DFT results

DFT-PBE gives the (010) face of orthorhombic TiTaW2 (Cmm2) (d_slab = 9.0 Å) a work function of 4.73 eV.
rev-vdW-DF2 gives a sheet of C (Fmmm) (1 layer) a work function of 4.40 eV. As measured, C (graphene) has a work function of 4.56 eV (monolayer, one layer, transferred onto Al2O3/Al foil, KPFM).
DFT-PBEsol predicts that the (010) face of orthorhombic RuWO5 (Amm2) (d_slab = 7.8 Å) has a work function of 5.29 eV.
DFT (LDA) predicts that the (110) surface of half-Heusler NiMnSb (F-43m) (6.2 Å film) has a work function of 4.43 eV.
DFT-PBE gives the (110) face of tetragonal TaRe2 (I4/mmm) (d_slab = 4.5 Å) a work function of 4.71 eV.
DFT-HSE06 gives Br replacing S (5-fold site) in a sheet of ordered Sb2S1.5Te1.5 (1 out of 6) (remark: doubtful) a work function of 4.13 eV.
DFT-PBEsol gives the (10-11) surface of BaGe3 (P63/mmc) (11.5 Å film) a work function of 3.63 eV.
DFT-PBE predicts that the (110) surface of WMoN (P2/m) (9.9 Å film) has a work function of 4.07 eV.
DFT-PBE gives the (11-20) surface of NiAl (R-3m) (5.5 Å film) a work function of 4.29 eV. In the lab, NiAl (CsCl structure (B2), Pm-3m) shows a work function of 4.81 eV ((110) face, photoemission low-energy cutoff).
DFT-PBE gives the (10-10) face of omega-phase titanium (d_slab = 14.5 Å) a work function of 3.49 eV. Experiment gives Ti (P63/mmc) a work function of 4.3 eV (typical literature value).
DFT (LDA) predicts that the (0001) surface of rhombohedral Bi (R-3m) (7.8 Å film) (remark: doubtful) has a work function of 4.39 eV. In the lab, Bi (R-3m) shows a work function of 4.31 eV (298 K, photoelectric).
DFT-PBE predicts that the (110) face of tetragonal FeCo2Ni2 (I4/mmm) (d_slab = 5.3 Å) has a work function of 4.69 eV.
rSCAN gives a nanosheet of rhombohedral NbSTe (R3m) (2-layer-thick film) (remark: doubtful) a work function of 5.08 eV.
DFT (LDA) gives a (001)-oriented film of elemental silver (~8 Å thick, outermost Ag replaced by Pd) a work function of 5.42 eV.
RPBE predicts that the (001) surface of AuIn4 (Ccce) (12.8 Å film) has a work function of 3.76 eV.
PW91 predicts that the (110) face of tetragonal ordered Ti0.5Zr0.5C (P4/mmm) (d_slab = 20.5 Å) has a work function of 3.88 eV.
DFT-PBEsol gives the (11-20) surface of MoRu (P-6m2) (4.1 Å film) a work function of 4.17 eV.
DFT-PBEsol predicts that a neutral S vacancy in a sheet of NbS2 (36-atom cell) has a work function of 5.88 eV.
DFT-PBEsol predicts that the (0001) face of C40 niobium disilicide (d_slab = 8.8 Å) has a work function of 4.05 eV. When NbSi2 (P6222) is measured, the work function is 4.19 eV (298 K).
vdW-DF2 predicts that a nanosheet of monoclinic NbWS3Se (C2/m) (2-layer-thick film) has a work function of 6.17 eV.
DFT-PBE gives In replacing Ta in a sheet of tantalum(IV) sulfide (14.3% In doping) (remark: doubtful: differences from other cells or methods may come from unequal k-meshes, smearings or other settings) a work function of 5.30 eV.
DFT-PBEsol predicts that the (100) face of orthorhombic PdSeS (Pca2_1) (d_slab = 11.4 Å) has a work function of 5.14 eV.
r2SCAN+D3(BJ)-ATM gives the (100) surface of Na3WMo2O6 (C2/m) (10.1 Å film) a work function of 3.15 eV.
DFT-PBEsol predicts that Ti substituting for V in a sheet of VSe2 (under +1.6% of biaxial strain in its plane, 1 in 12) (remark: not the ground state) has a work function of 5.11 eV.
DFT (LDA) gives the (110) surface of AgCuZn2 (P4/mmm) (8.5 Å film) a work function of 4.91 eV.
DFT-PBEsol predicts that the (11-20) face of rhombohedral Zr2IrAuSn2 (R3m) (d_slab = 11.3 Å) has a work function of 4.29 eV.
DFT (LDA) gives the (100) face of orthorhombic platinum silicide (d_slab = 5.6 Å) a work function of 5.31 eV. When PtSi (Pnma) is measured, the work function is 5.4 eV (300 K).
DFT-PBEsol gives the (111) face of L12 Ni3Fe (Pm-3m) (d_slab = 4.0 Å) a work function of 5.12 eV.
DFT (LDA) predicts that the (110) face of Heusler LiNi2Sn (d_slab = 8.5 Å) has a work function of 4.45 eV.
DFT-r2SCAN gives a (110)-oriented film of molybdenum (~9 Å thick, outermost Mo replaced by Ta) a work function of 4.86 eV.
DFT-r2SCAN gives the (110) face of cubic zirconium mononitride (d_slab = 14.5 Å) a work function of 2.77 eV. Measurements on ZrN (Fm-3m) find a work function of 3.9 eV.
DFT-r2SCAN gives the (11-20) face of rhombohedral CSi3 (R3m) (d_slab = 5.1 Å) a work function of 5.19 eV.